{"formula": "Rb4CdAsP", "sg": "R3m", "case": "on the lattice of K4CdAsP", "xc": "HSE06@PBE", "calculated Eg^dir [eV]": 1.590}
{"formula": "ErNi6Si6", "sg": "P6/mmm", "xc": "PBE", "unit-cell edge length a [Å]": 4.980, "cell length c [Å]": 7.656}
{"formula": "CoPtAgAl", "sg": "P4mm", "xc": "SevenNet-l3i5 (machine-learned potential)", "remark": "without LO-TO splitting", "maximum zone-center phonon frequency (no LO-TO splitting) [cm⁻¹]": 318}
{"formula": "MnSi", "sg": "P63/mmc", "case": "started as NiAs type", "xc": "SevenNet-l3i5 (machine-learned potential)", "ΔE relative to P213 [meV per atom]": 159.3}
{"formula": "TiTaNbN3", "sg": "C2/c", "xc": "r2SCAN", "volume per atom [A^3/atom]": 10}
{"formula": "Mg2SSe", "sg": "P3m1", "xc": "PET-OMAD-S (machine-learned potential)", "formation energy from the elements [eV/atom]": -1.3}
{"formula": "Ti2NbN3", "sg": "C2/m", "case": "C2/m ordering, 50% unlike pairs", "xc": "LDA", "volume per atom [A^3/atom]": 10}
{"formula": "rocksalt CaTe", "xc": "GW (G₀W₀@PBE)", "calculated VBM–CBM gap [eV]": 2.7, "lab value": "optical gap 4.1 eV"}
{"formula": "Ga3PAs2", "sg": "P3m1", "case": "on the lattice of In3PAs2", "xc": "PBEsol", "remark": "doubtful", "isotropic shear modulus μ (Hill approximation) [GPa]": 29.98, "VRH-averaged elastic modulus E [GPa]": 60.31, "elastic stiffness coefficient c11 [GPa]": 61.43, "elastic stiffness coefficient c12 [GPa]": 2.38, "elastic stiffness coefficient c13 [GPa]": -2.69, "elastic stiffness coefficient c33 [GPa]": 66.20}
{"formula": "cubic InP", "sg": "F-43m", "xc": "HSE06+D3(BJ)", "calculated VBM–CBM gap [eV]": 1.2, "lab value": "band gap 1.34 eV (zincblende, 300 K, direct)"}
{"formula": "Al3As2Sb", "sg": "C222", "xc": "revTPSS", "me* [m₀]": 0.16}
{"formula": "AgBr", "case": "2D sheet", "xc": "PBEsol", "average nearest-neighbor distance [Å]": 2.704, "vertical distance between the top and bottom atoms [Å]": 3.880, "unit-cell edge length a [Å]": 4.246, "mean Ag-site bond distance (CN = 7) [Å]": 2.804}